Simulation summary

TlYbBr3 in Pm-3m, on the lattice of CsYbBr3 by hybrid DFT (HSE06) (remark: 4f levels left out) => calculated band-gap energy 4.36 eV
Ag8In in I4/mmm, no. 139 by hybrid DFT (HSE06) => calculated band-gap energy 0.00 eV
In7GaP2As6 in Pmm2, no. 25, +2% biaxial strain in the (001) plane by B3LYP => calculated band-gap energy 0.58 eV
1T-palladium diselenide, -2.4% uniaxial strain along [0001] by HSE12s => calculated band-gap energy 0.00 eV; vs measured: unstrained PdSe2 (layered pentagonal, Pbca): band gap 0.49 eV (300 K, photoconductor spectral response)
Ba3SrCu4O8 in Cm, no. 8, +1% biaxial strain in the (010) plane by sX-LDA => calculated band-gap energy 0.00 eV
Cs2NaP in P6_3/mmc, no. 194, on the lattice of Rb2NaP by B1WC => calculated band-gap energy 1.50 eV
LaCO in C2/m, no. 12 by hybrid DFT (HSE06) => calculated band-gap energy 4.38 eV
Sb8Se9 in R-3m by hybrid DFT (HSE06) => calculated band-gap energy 0.00 eV